Calculated properties

Y3Fe5O12 [Ia-3d], on the r2SCAN+U structure by r²SCAN+U with independent particles and HSE06's gap, where absorption reaches 1 per μm (remark: by direct transitions alone, 0.65 eV above the indirect gap) → calculated optical energy gap 3.88 eV [lab value: band gap = 2.8 eV]
antifluorite K2S by PBEsol → average volume per atom 32.9 Å^3/atom [lab value: volume = 33.65 Å³/atom (diffraction)]
alpha-SnSe [Pnma, no. 62] by rev-vdW-DF2 → average volume per atom 27.3 Å^3/atom [lab value: SnSe (Fm-3m): volume = 27.27 Å³/atom (diffraction)]
cubic BaTiO3 by r²SCANh → rigidity modulus μ of the isotropic aggregate 123 GPa, isotropic Young's modulus 304 GPa, orientation-averaged Poisson's ratio 0.230, c11 326 GPa, c12 119 GPa, c13 119 GPa [lab value: Young's modulus = 120 GPa (cubic, ceramic, above Tc), C11 = 214 GPa (cubic), C12 = 140 GPa (cubic); BaTiO3 (P4mm): Poisson's ratio = 0.34 (ceramic, 298 K, about 99% dense, ultrasonic); BaTiO3 (tetragonal, P4mm): shear modulus = 67 GPa (polycrystal, 293 K)]
orthorhombic perovskite TmFeO3 by PBEsol (remark: of the electrons alone, at long wavelengths) → optical index n 4.07, birefringence Δn 0.390
β-AgI, on the r2SCAN+rVV10 structure by DD-r²SCANH with spin-orbit coupling → calculated min. direct gap 2.98 eV [lab value: band gap = 2.8 eV (wurtzite, 300 K)]
orthorhombic Cr7C3 by HSEsol → calculated band gap 0.00 eV [lab value: Cr7C3 (hexagonal, P63mc): band gap = 0 eV (metallic, no gap)]
Be3Al2Si6O18 beryl by LDA → rigidity modulus μ of the isotropic aggregate 74.5 GPa, isotropic Young's modulus 197 GPa, orientation-averaged Poisson's ratio 0.323, c11 305 GPa, c12 135 GPa, c13 128 GPa [lab value: shear modulus = 79.15 GPa (beryl, single crystal, 298 K, sample of density 2.698 g/cm3, Hill average from single-crystal elastic constants, ultrasonic pulse), Poisson's ratio = 0.309 (beryl, single crystal, 298 K, sample of density 2.698 g/cm3, Hill average from single-crystal elastic constants, ultrasonic pulse), C11 = 280 GPa (beryl, single crystal, adiabatic), C12 = 128.9 GPa (hexagonal, single crystal, 298 K), C13 = 118.5 GPa (hexagonal, single crystal, 298 K)]